According to DFT (PBEsol), Sb at the Si position (Sb_Si) in B2 iron monosilicide (1/16 substitution) has a ΔE_sub of 3.7 eV. According to PET-OMat-S (machine-learned potential), MnAu8Cu2 (C2/m) has a bulk modulus B_0 of 132 GPa. At the r2SCAN meta-GGA level, a neutral vacancy on the S sublattice (V_S) (site 2 of 3) in a sheet of TiSnS3Se (36 atoms per supercell) (remark: doubtful) shows a WF of 5.7 eV. At the r2SCAN meta-GGA level, Zr3W3Al2C4 (P3m1) shows a DOS near E_F (about ±0.4 eV) of 0.404 states/eV per atom. According to r²SCAN+SOC, Au2Sb (11-20) (P63/mmc) (8.3-Å-thick slab) has a WF of 4.8 eV. At the r2SCAN meta-GGA level, Nb2Mo4IrAl (Pm) shows a DOS near E_F (about ±0.4 eV) of 0.947 states/eV per atom. According to r2SCAN meta-GGA, Ca2PdAu (110) (Fm-3m) (12.5-Å-thick slab) has a surface energy of 0.7 J/m². According to HSE06 hybrid DFT, the (110) surface of Mn2Ta2O7 (C2/m) (10.5 Å film) (remark: not the ground state) has a largest local magnetic moment (spin contribution) of 4.377 μ_B. According to DFT (PBEsol), a (101) film of Mg5PdAg4 (about 13 Å thick ({510} on the underlying cubic axes), with Cu for the outermost Ag) has a WF of 3.8 eV. According to HSE06 hybrid DFT, Li2TiF6 (P-31m) has a V/N of 10 Å3/atom. Experiment gives Li2TiF6 (P42/mnm) a volume of 10.64 Å³/atom (diffraction). According to PET-OMat-S (machine-learned potential), the (11-20) surface of Mg2NiSi (P63/mmc) (10.2 Å film) has a surface energy of 1.1 J/m². At the r2SCAN meta-GGA level, YRu2BP (Cmcm) shows a ρ_calc of 7.379 g/cc, a mean nearest-neighbour distance of 2.170 Å, a unit cell dimension a of 3.863 Å, a length of lattice vector b of 10.98 Å, a c-axis length of 7.063 Å and a mean nearest-neighbour (NN) distance of boron for a coordination number of 2 of 1.919 Å.